## rhombohedral Ag6SiWO8 [R3, no. 146]
mBJ results
mean electron effective mass: 0.60 electron masses

## tetragonal ordered AlP0.2As0.8 [I-4, no. 82]
LDA results
theoretical smallest direct gap: 1.768 eV

## orthorhombic TiNiGe2 [Pmn2_1, no. 31]
SCAN results
theoretical band gap: 0.00 eV

## tetragonal NbRu, under 6 GPa
PBE results
remark: without LO-TO splitting
highest zone-center phonon frequency: 157 cm⁻¹

## kesterite-type copper magnesium tin sulfide, under biaxial strain of +1% in the (001) plane
PET-MAD-S 1.6 (machine-learned potential) results
volume: 20.8 Å³ per atom

## trigonal CaSn2Sb2 [P-3m1, no. 164]
PET-OMAD-S (machine-learned potential) results
volume: 30.6 Å³ per atom

## tetragonal PtCoNiSi6 [I4mm, no. 107]
MACE-MPA-0 (machine-learned potential) results
remark: without LO-TO splitting
highest zone-center phonon frequency: 346 cm⁻¹

## orthorhombic ordered Sn0.5Ge0.25Si0.25O2 [Cmm2, no. 35]
LDA results
theoretical smallest direct gap: 1.402 eV

## α-LiFeO2-type lithium indium oxide, under biaxial strain of -1.5% in the (001) plane
PBEsol results
hole mass (harmonic mean over directions): 0.921 m_e
energy relative to the unstrained cell: 3.607 meV/atom
mean in-plane stress, positive in tension: -3.470 GPa

## KLaPdO3 [C2/m], +1.6% biaxial strain in the (010) plane, other dimensions held
PBE results
remark: doubtful
hole mass (harmonic mean over directions): 3.295 m_e

## hexagonal Y5Si3Ge [P6_3/mcm, no. 193]
r2SCAN results
volume: 23.6 Å³ per atom

## PdCoOSe [R3m]
PBEsol results
density of states within about 0.2 eV of the Fermi level: 0.717 states/eV per atom
mean Fermi velocity: 1.999 10⁵ m/s

## trigonal Sn3S4Se2 [P-3m1, no. 164]
rSCAN results
theoretical smallest direct gap: 1.429 eV

## rhombohedral LaYAl2O6 [R32, no. 155], under biaxial strain of +1.2% in the (0001) plane
PET-OMAD-S (machine-learned potential) results
energy relative to the unstrained cell: 4.241 meV/atom
mean in-plane stress, positive in tension: 5.273 GPa

## tetragonal carbon dioxide (CO2) [P4_2/mnm, no. 136], under 9 GPa
r2SCAN+D3(BJ)-ATM results
enthalpy relative to the P6222 structure: 840.5 meV/atom

## cubic zirconium monophosphide (ZrP) [Fm-3m, no. 225]
LAK results
volume: 19.0 Å³ per atom
expt.: volume 18.30 Å³/atom (diffraction)

## zinc-blende beryllium selenide [F-43m, no. 216]
revPBE+D3(BJ) results
theoretical band gap: 2.60 eV
expt.: band gap 4.3 eV (adamantine, 300 K)

## AlB2N3 [P3m1]
r2SCAN results
mean electronic relative permittivity: 4.639
long-wavelength refractive index (mean over directions): 2.154
birefringence (extraordinary less ordinary index): 0.025

## monoclinic Pr2VFeO6 [P2_1/c, no. 14]
PBE+U results
formation energy: -3.00 eV per atom

## orthorhombic In2AlN3 [Cmc2_1, no. 36], under 20 GPa
LDA results
theoretical band gap: 0.84 eV

## trigonal Sn3Ge4Si5 [P3m1, no. 156], under biaxial strain of -1.5% in the (0001) plane
HSE06 results
theoretical band gap: 0.00 eV

## monoclinic Ga5AlN6 [Cm, no. 8], under biaxial strain of +0.8% in the (001) plane
PET-OMAD-S (machine-learned potential) results
volume: 11.3 Å³ per atom

## GeSbCl [P3m1]
PBE results
volume: 27.7 Å³ per atom

## SnSiC2 [P63mc], +1.5% uniaxial strain along [11-20]
GW (G0W0 from PBE) results
theoretical band gap: 2.05 eV

## monoclinic ordered Ta1.6Nb0.4C [C2/m, no. 12]
revPBE results
theoretical band gap: 0.00 eV

## orthorhombic KScZr2O6 [Pmm2, no. 25], under 6 GPa
PBEsol results
volume: 13.4 Å³ per atom

## anatase titanium dioxide
PBE results
remark: doubtful: it includes the strain energy of another functional's geometry
energy relative to the Pbca structure: -15.32 meV/atom

## hexagonal yttrium chloride (YCl3) [P6_3/m, no. 176]
rVV10 results
theoretical smallest direct gap: 3.926 eV

## orthorhombic AlB7P8 [Imm2, no. 44]
PBE+D3(BJ) results
volume: 16.1 Å³ per atom

## monoclinic Al2B3N3P2 [Cm, no. 8], under 5 GPa
WC results
hole mass (harmonic mean over directions): 0.447 m_e

## monoclinic KSc2AgS4 [P2/m, no. 10]
PET-MAD-S 1.6 (machine-learned potential) results
shear modulus (Hill average): 21.01 GPa
Young's modulus (Hill average): 56.10 GPa

## trigonal Ge2Sc2Se5 [P-3m1, no. 164]
LDA results
mean electron effective mass: 0.22 electron masses